Simulation summary

We ran PET-MAD, harmonic (on a structure that the potential relaxed and DFT didn't) on CaO2 (Immm) and found that its lowest Γ-point optical phonon frequency from a machine-learned potential (negative if imaginary) is 237 cm⁻¹, its MLIP highest zone-center phonon frequency without the non-analytical correction is 897 cm⁻¹, its lowest vibrational wavenumber among modes that double the unit cell (machine-learned force field, negative when imaginary) is 110 cm⁻¹, its imaginary soft-mode frequency from an ML potential (most negative value, 0 if none) is 0 cm⁻¹, its upper limit of the phonon spectrum predicted by an ML potential is 915 cm⁻¹ and its first moment of the normalised phonon DOS from a machine-learned potential is 327 cm⁻¹.

As measured, AgBiO3 (R-3) has a volume of 14.81 Å³/atom (diffraction). When AgBiO3 (R-3) is calculated with PBE, the volume is 15.3 A^3/atom.

We ran r2SCAN on CaEuBe2O4 (I-4) and found that its net magnetic moment μ is 0.88 μB per atom.

We ran PBEsol+U+V (U and V by linear response) on Co3(PO4)2(OH)2 (P-1) (element: Co) and found that its largest atomic magnetic moment from PBEsol+U+V is 2.59 Bohr magnetons.

We ran r2SCAN, harmonic on CaYAlO4 (I4mm) and found that its r2SCAN-calculated lowest optical vibrational frequency at Γ (minus sign for imaginary modes) is 128 cm⁻¹, its highest optical phonon frequency at the Gamma point calculated with r2SCAN without LO/TO splitting is 810 cm⁻¹, its lowest r2SCAN phonon frequency at zone-boundary points q = G/2 (negative if imaginary) is -97 cm⁻¹, its largest imaginary phonon frequency (r2SCAN, given as negative, 0 if none) is -97 cm⁻¹ and its r²SCAN maximum phonon frequency ω_max is 873 cm⁻¹.

We ran r2SCAN on Sr2PtH4 (I4/mmm) and found that its net magnetic moment μ is 0.00 μB per atom.

We ran HSE06 on Y2CF2 (P-3m1) and found that its calculated lowest direct bandgap is 2.15 eV.

When CaCu2P2 (I4/mmm) is calculated with r2SCAN, the net magnetic moment μ is 0.00 μB per atom.